Calculated properties

1. scheelite-type LuVO4 (I41/a, No. 88), -0.8% (001) biaxial strain: PET-OMAD-S+D3(BJ) (machine-learned potential) V/N 10.9 Å3/atom; vs measured: unstrained LuVO4 (I41/amd): volume 12.80 Å³/atom (298 K, diffraction)
2. Nb2VC (P63/mmc): PBEsol V/N 13.9 Å3/atom
3. In3GaPAs3 (Cm, No. 8), -1% (001) biaxial strain: PBEsol V/N 25.8 Å3/atom
4. Au2AlAsSe4 (I-4, No. 82): HSE06 V/N 25.8 Å3/atom
5. Zr3Sb (I-4, No. 82): PBEsol V/N 22.4 Å3/atom
6. TiTa4 (Fmmm, No. 69): SevenNet-0 (machine-learned potential) V/N 18.1 Å3/atom
7. SrPbH2O2ClBr (P3m1), +1.6% uniaxial strain along [11-20]: MS1 V/N 20.0 Å3/atom
8. YNbS4 (C2/c, No. 15): r2SCAN V/N 21.7 Å3/atom
9. Ru6Cd5P (Immm, No. 71), external pressure of 5 GPa: MACE-MPA-0 (machine-learned potential) V/N 16.0 Å3/atom
10. Sr4PBiS (I4mm, No. 107), external pressure of 1 GPa: PET-OMAD-S+D3(BJ) (machine-learned potential) V/N 31.8 Å3/atom
11. CuAgCdGeSe2Te2 (P1), +1% uniaxial strain along [010]: PET-MAD-S 1.6 (machine-learned potential) V/N 27.5 Å3/atom
12. Ca4Ni4Al (C2/m, No. 12), +1.5% (010) biaxial strain: HSE06 V/N 21.1 Å3/atom
13. Y8S3 (R-3m, No. 166): SevenNet-0 (machine-learned potential) V/N 27.0 Å3/atom
14. CuVO3 (Im-3, No. 204), -3% (001) biaxial strain: PBEsol V/N 8.9 Å3/atom
15. NbP2 (C2/m, No. 12): r²SCAN+D3(BJ)-ATM V/N 15.9 Å3/atom
16. Ba2UNiO6 (Fm-3m, No. 225): PBEsol+U V/N 14.1 Å3/atom
17. Ru2AgNiAl4 (P4mm, No. 99): PBEsol V/N 13.5 Å3/atom
18. Ti2MnAu9 (P4/mmm): optPBE-vdW V/N 17.9 Å3/atom
19. rock salt PbS, -0.5% (110) biaxial strain: PET-MAD-S 1.6 (machine-learned potential) V/N 26.6 Å3/atom; vs measured: unstrained PbS (Fm-3m): volume 26.06 Å³/atom (250 K, diffraction)
20. Zr2Mo2CrC5 (R3m, No. 160), uniaxial strain ε = -2% along [0001]: r2SCAN V/N 10.9 Å3/atom
21. LiYTi2O6 (R3, No. 146): HSE06 V/N 10.8 Å3/atom
22. Ti4CuAl5 (P4/mmm, No. 123): EAM (force field) V/N 16.9 Å3/atom
23. Nb2Ir5Mn (Amm2): r2SCAN V/N 14.9 Å3/atom
24. CoPdAs (P4/nmm, No. 129): PET-OMat-S (machine-learned potential) V/N 14.1 Å3/atom